Computed values

1. BaB2SnO6 (R-3): r²SCAN ρ 4.798 g/cm^3, average nearest-neighbor distance ⟨dNN⟩ 1.580 Å, a-axis length 5.048 Å, c-axis length 17.58 Å, mean distance d_avg of the 6 nearest atoms from the Ba site 2.721 Å
2. K6Cl5Br (Cmmm): PBEsol ρ 2.563 g/cm^3, average nearest-neighbor distance ⟨dNN⟩ 3.232 Å, a-axis length 7.517 Å, unit cell dimension b 22.55 Å, c-axis length 3.759 Å, average distance from the K site to the atoms in its nearest-neighbour shell 3.425 Å
3. zinc-blende BP (F-43m), +2.4% biaxial strain in the (001) plane: PBE ρ 2.846 g/cm^3, average nearest-neighbor distance ⟨dNN⟩ 1.994 Å, min. P–1NN distance 1.994 Å, largest P–ligand distance in the first coordination shell 1.994 Å, out-of-plane strain ε⊥ for the (001) orientation -1.030 % [measured: unstrained BP (cubic, F-43m): density = 2.97 g/cm³ (theoretical density)]
4. CdMnAsCl (P-6m2): PBE+D3(BJ) ρ 4.691 g/cm^3, average nearest-neighbor distance ⟨dNN⟩ 2.622 Å, a-axis length 4.542 Å, c-axis length 5.502 Å, average distance from the Mn site to the atoms in its nearest-neighbour shell 2.622 Å
5. LiAgCl2 (P4/mmm): PBEsol ρ 4.050 g/cm^3, average nearest-neighbor distance ⟨dNN⟩ 2.670 Å, a-axis length 3.775 Å, c-axis length 5.342 Å, mean distance d_avg of the 6 nearest atoms from the Li site 2.670 Å
6. hexagonal Mg14GaSb (P-6m2, hexagonal): PBE ρ 2.457 g/cm^3, mean distance d_avg of the 12 nearest atoms from the Ga site 3.146 Å
7. monoclinic TaSn3Se5Te3 (Pm, monoclinic): PBE+D3(BJ) ρ 6.735 g/cm^3, average nearest-neighbor distance ⟨dNN⟩ 2.704 Å, a-axis length 7.147 Å, unit cell dimension b 3.742 Å, c-axis length 12.15 Å, β (conventional cell) 93.80 degrees
8. rhombohedral Zr3SiO8 (R-3m, rhombohedral): PBEsol ρ 5.741 g/cm^3, average nearest-neighbor distance ⟨dNN⟩ 1.895 Å, a-axis length 6.898 Å, c-axis length 9.050 Å, mean distance d_avg of the 6 nearest atoms from the Zr site 2.180 Å
9. hexagonal ordered In0.5Ga0.25Al0.25O (P-6m2, hexagonal): PBE ρ 6.394 g/cm^3, average nearest-neighbor distance ⟨dNN⟩ 2.065 Å, a-axis length 2.984 Å, c-axis length 26.29 Å, mean distance d_avg of the 2 nearest atoms from the In site 2.289 Å
10. cubic Ca3SiS (Pm-3m, cubic): PBE ρ 2.085 g/cm^3, average nearest-neighbor distance ⟨dNN⟩ 2.836 Å, a-axis length 5.237 Å, mean distance d_avg of the 12 nearest atoms from the Si site 3.703 Å
11. tetragonal Cs2NaBiI6 (P4/mmm, tetragonal), P4/mmm order with 33% unlike pairs: r²SCAN ρ 4.298 g/cm^3, average nearest-neighbor distance ⟨dNN⟩ 3.250 Å
12. tetragonal BeHg3O4 (I-42m, tetragonal): PBEsol ρ 10.03 g/cm^3, average nearest-neighbor distance ⟨dNN⟩ 1.883 Å, a-axis length 4.843 Å, c-axis length 9.528 Å, mean distance d_avg of the 4 nearest atoms from the Hg site 2.267 Å
13. orthorhombic VMoGeSi3 (Amm2, orthorhombic): PBEsol ρ 6.286 g/cm^3, average nearest-neighbor distance ⟨dNN⟩ 2.590 Å, a-axis length 4.501 Å, unit cell dimension b 4.516 Å, c-axis length 7.896 Å, mean distance d_avg of the 10 nearest atoms from the V site 2.610 Å
14. trigonal ordered ReS0.5SeTe0.5 (P3m1, trigonal): rev-vdW-DF2 ρ 9.253 g/cm^3, average nearest-neighbor distance ⟨dNN⟩ 2.517 Å, a-axis length 3.324 Å, c-axis length 12.94 Å, mean distance d_avg of the 6 nearest atoms from the Re site 2.553 Å
15. WReS2Se2 (P3m1): PBE+D3(BJ) ρ 8.954 g/cm^3, average nearest-neighbor distance ⟨dNN⟩ 2.441 Å, a-axis length 3.184 Å, c-axis length 12.51 Å, mean distance d_avg of the 6 nearest atoms from the W site 2.467 Å
16. marcasite FeTe2 (Pnnm): PBE ρ 8.046 g/cm^3, average nearest-neighbor distance ⟨dNN⟩ 2.559 Å, a-axis length 5.264 Å, unit cell dimension b 6.261 Å, c-axis length 3.895 Å, mean distance d_avg of the 4 nearest atoms from the Te site 2.665 Å [measured: density = 8.094 g/cm³ (300 K), a = 5.29, b = 6.27, c = 3.86 Å (on the paper's own axes)]